Task: estimate the DFT (PBE) result for a sheet of W2S3Se (+1% uniaxial strain along a shortest lattice vector).
Answer: theoretical direct band gap 1.694 eV

Task: estimate the DFT (PBE) result for Ba2ZnBi2 (space group Ibam) (+3% biaxial strain in the (010) plane).
Answer: maximum distance from Zn to its first-shell neighbors 2.924 angstrom and out-of-plane strain normal to (010) -1.180 %

Q: What does r2SCAN meta-GGA give for MoSn₃S₈ (space group No. 166)?
A: The a is 7.395 angstrom, the unit-cell parameter c is 17.68 angstrom, the density ρ is 4.215 g/cm3, the mean NN distance is 2.499 angstrom, the shortest Sn nearest-neighbour distance is 2.587 angstrom and the maximum distance from Sn to its first-shell neighbors is 2.598 angstrom.

Task: estimate the DFT (PBE) result for an atomically thin sheet of TiNbS₄ (at the lattice parameters of CoNbS₄).
Answer: mean NN distance 2.419 angstrom, out-of-plane distance between the outermost atoms 3.141 angstrom and average Ti-site bond length (6 nearest neighbors) 2.433 angstrom

Task: estimate the SevenNet-0 (machine-learned potential) result for ScInN₂ (space group No. 156).
Answer: modulus of rigidity (Hill average) 43.26 GPa, polycrystalline Young's modulus (Hill) 117.3 GPa, C11 210.6 GPa, C12 117.7 GPa, C13 103.5 GPa and C33 163.0 GPa

Q: What does PBE+D3(BJ)-ATM give for KSrCO3F (space group P-6m2) (remark: doubtful)?
A: The harmonic mean of the directional hole effective masses is 1.949 mₑ.

Q: What does DFT (PBE) give for Zr3CN (space group R3c) (remark: doubtful: it includes the strain energy of another functional's geometry)?
A: The enthalpy of formation is -1.15 eV atom⁻¹.

Task: estimate the SevenNet-l3i5 (machine-learned potential) result for Pd₄GeHf (space group No. 187).
Answer: bulk modulus K 147 GPa

Q: What does DFT (PBE) give for CuPt-ordered In₂PAs (remark: doubtful: it includes the strain energy of another functional's geometry)?
A: The enthalpy of formation is -0.23 eV atom⁻¹.

Task: estimate the PBEsol+SOC result for CsCl-type LaHg (under biaxial strain of +3% in the (001) plane).
Answer: atomic volume 28.3 Å^3/atom
In the lab, unstrained LaHg (Pm-3m) shows a volume of 28.85 Å³/atom (diffraction).

Task: estimate the MACE-MPA-0 (machine-learned potential) result for HfSnSi2O8 (space group Pm) (remark: without LO-TO splitting).
Answer: maximum zone-center phonon frequency (no LO-TO splitting) 853 cm⁻¹

Task: estimate the PET-OMat-S (machine-learned potential) result for ZrSi₃CGe₃ (space group No. 25).
Answer: atomic volume 20.1 Å^3/atom

Task: estimate the DFT (PBE) result for Zn4CdSeTe4 (space group P4mm).
Answer: density ρ 5.107 g/cm3, mean NN distance 2.808 angstrom, a 3.984 angstrom, unit-cell parameter c 19.73 angstrom and average Cd-site bond length (5 nearest neighbors) 3.070 angstrom

Q: What does DFT (PBEsol) give for KLaHfNbO₆ (space group No. 216) (at 4.5 GPa)?
A: The a is 8.033 angstrom, the density ρ is 6.989 g/cm3, the mean NN distance is 2.158 angstrom, the shortest Hf nearest-neighbour distance is 2.035 angstrom, the maximum distance from Hf to its first-shell neighbors is 2.035 angstrom and the ΔV/V is -2.233 %.

Task: estimate the DFT (PBEsol) result for Cu₂AlGaO₄ (space group No. 44) (under biaxial strain of +1% in the (001) plane).
Answer: electron effective mass m* 0.53 mₑ

Q: What does r2SCAN meta-GGA give for NaAuBr₂ (space group No. 166) (at 0.5 GPa)?
A: The theoretical direct band gap is 1.450 eV.

Q: What does DFT (PBE) give for ScNbSe₃ (space group No. 148)?
A: The density ρ is 5.542 g/cm3, the mean NN distance is 2.658 angstrom, the a is 6.303 angstrom, the unit-cell parameter c is 19.58 angstrom and the average Se-site bond length (4 nearest neighbors) is 2.667 angstrom.

Task: estimate the PET-OMat-S (machine-learned potential) result for Sr₂TiIrS₆ (space group No. 87) (at 3 GPa).
Answer: atomic volume 20.2 Å^3/atom

Q: What does r2SCAN+D3(BJ) give for Al8Se5S3 (space group P3m1) (on the lattice of Ga8Se5S3)?
A: The theoretical band gap Eg is 1.37 eV.

Q: What does DFT (PBEsol) give for PdCuSn₂ (space group No. 58)?
A: The atomic volume is 19.0 Å^3/atom.

Task: estimate the DFT (PBEsol) result for MnSiN₂ (space group No. 33) (+1% biaxial (010) strain at constant perpendicular cell length).
Answer: total magnetic moment per atom 0.00 μB per atom

Q: What does MACE-MPA-0 (machine-learned potential) give for MnFeAuAl (space group No. 216)?
A: The bulk modulus K is 148 GPa.

Task: estimate the DFT-LDA result for Hg₂ZnTe₃ (space group No. 5).
Answer: atomic volume 27.5 Å^3/atom

Task: estimate the EAM (force field) result for PtAgCuAl (space group No. 47) (at 3 GPa) (remark: doubtful: it relaxed to a cell whose proportions differ from the given one's by over 8%).
Answer: atomic volume 14.3 Å^3/atom

Q: What does DFT (PBEsol) give for Cr₃SnO₈ (space group No. 12) (at 9 GPa)?
A: The atomic volume is 9.7 Å^3/atom.

Q: What does DFT (PBEsol) give for Fe₃SO₆ (space group No. 146)?
A: The atomic volume is 11.7 Å^3/atom.

Q: What does SevenNet-0 (machine-learned potential) give for MnFe₂Ge (space group No. 166) (+3% biaxial (0001) strain at constant perpendicular cell length)?
A: The strain energy is 28.17 meV atom⁻¹ and the mean in-plane stress σ∥ (positive = tensile) is 11.71 GPa.

Q: What does DFT (PBEsol) give for GaBPAs (space group No. 156)?
A: The atomic volume is 16.7 Å^3/atom.

Q: What does PBE+D3(BJ) give for CdZnO₂ (space group No. 26)?
A: The wavenumber of the lowest-lying optical phonon at the Brillouin zone centre (negative if imaginary) is 29.42 cm⁻¹.

Task: estimate the DFT (PBE) result for Sc₃B₅N₈ (space group No. 5).
Answer: atomic volume 10.3 Å^3/atom

Q: What does PET-OMAD-S (machine-learned potential) give for PdAuSn8 (space group C222) (-2% biaxial strain in the (001) plane)?
A: The strain energy is 5.946 meV atom⁻¹ and the mean in-plane stress σ∥ (positive = tensile) is -2.043 GPa.

Task: estimate the rev-vdW-DF2 result for Ge₂Al₂Te₅ (space group No. 164) (under biaxial strain of -1.2% in the (0001) plane).
Answer: strain energy 2.424 meV atom⁻¹ and mean in-plane stress σ∥ (positive = tensile) -1.186 GPa